Simulation summary

Compound	Space group	System	Theory	Remark	Result	expt.
Mg₂ZnSe₂S	Cmc2₁, no. 36	Er_Zn	r2SCAN with HSE06 band edges	further charges may be stable	emission width at 300 K (hole capture at charge 0) 0.50 eV	-
W₃O₇(PO₄)	P2₁2₁2₁, no. 19	-	r2SCAN+U	-	nearest neighbours (P–O) 1.52 Å; nearest neighbours (W–O) 1.82 Å	-
LaSnO	P4/nmm	(100) surface, ending in LaSnO over LaSnO	r2SCAN	-	outer atoms move out from slab middle (La) -0.10 Å; outer atoms move out from slab middle (Sn) -0.64 Å; outer atoms move out from slab middle (O) 0.02 Å	-
CdInAsS	R3m	Cd vacancy	HSE06	further charges may be stable	transition level above valence band (-1/-2) 0.48 eV; transition level below conduction band (-1/-2) 0.44 eV	-
beta-Si3N4	P63/m	interstitial H	r2SCAN	-	transition level above valence band (+1/-1) 2.68 eV	-
zirconium trisulphide	P2₁/m, no. 11	-	r2SCAN+rVV10	-	formation energy -1.44 eV per atom	formation enthalpy -619.8 kJ/mol (powder, assessed value from Chemical Thermodynamics of Zirconium)
Ti₂Ru₃As₂	R3m, no. 160	V_Ru, 3a site (0, 0, 0.87), most favorable growth conditions for the defect	r2SCAN with HSE06 band edges	further charges may be stable	formation energy with Fermi level in mid gap -0.27 eV	-
stannite copper cadmium tin selenide	-	(001) slab, outermost layer a half-occupied layer of Cu, subsurface 2 Se	r2SCAN	-	tensile surface stress averaged over directions 0.1 N/m	-